Rh2B (Pnnm, orthorhombic), (001) slab, 4.7 Å film / HSE06 hybrid DFT (remark: doubtful: it includes the strain energy of another functional's geometry) / surface energy 2.77 J/m2
Mg6MnGa2 (P-62m, hexagonal), (10-10) slab, 13.9 Å film / SevenNet-0 (machine-learned potential) (remark: not the ground state) / surface energy 0.56 J/m2
YAu, slab model of the (100) surface, about 11 Å thick / DFT (PBEsol) / work function 3.41 eV
2H-tantalum disulfide (P6_3/mmc, hexagonal), Gd_Ta center, 12.5% Gd / rVV10 / density of states within about 0.4 eV of the Fermi level 0.546 states/eV per atom / spin polarisation near the Fermi level 2.77 % / net spin moment of the cell 7.007 μB / largest spin moment on one atom 6.911 μB
Ca2IrGaO6 (C2/m), Ge substituting for Ga, 1 in 4 / r2SCAN meta-GGA / lattice constant a 9.353 Å / lattice constant b 5.393 Å / lattice constant c 5.452 Å / mean distance from the doped site to its 6 nearest neighbours 1.906 Å / change in volume per atom -0.461 %
In3AsS2 (Immm, orthorhombic) / DFT (PBEsol) / elastic Debye temperature 273.8 K
Rh3Ga2S2 (R-3m, rhombohedral) / DFT (PBEsol) / elastic constant C33 202.6 GPa / elastic constant C44 54.97 GPa / highest zone-centre vibration of the computed cell 447.9 cm⁻¹ / Poisson's ratio (Hill average) 0.291 / longitudinal speed of sound in a polycrystal 5.243 km/s / transverse speed of sound in a polycrystal 2.844 km/s
MgIn6Sn2 (P-3m1, trigonal) / LDA (VWN) (remark: doubtful) / density of states within about 0.2 eV of the Fermi level 0.409 states/eV per atom
chalcopyrite copper indium telluride, Sc_Cu center, 1 in 8 / DD-RSH-CAM / calculated widest gap near the Fermi level 0.806 eV [experiment: undoped CuInTe2 (I-42d): band gap = 0.96 eV]
ordered CdSe0.75Te0.25 (Amm2, orthorhombic) / HSE06 hybrid DFT / calculated widest gap near the Fermi level 1.152 eV / calculated gap between filled and empty levels 1.152 eV
Mg2AuSn (P4/mmm) / DFT (PBEsol) / mean Fermi velocity 10.84 10⁵ m/s
BaCu2Sb2 (P4/nmm) / HSE06 hybrid DFT (remark: doubtful: it includes the strain energy of another functional's geometry) / formation energy -0.59 eV/atom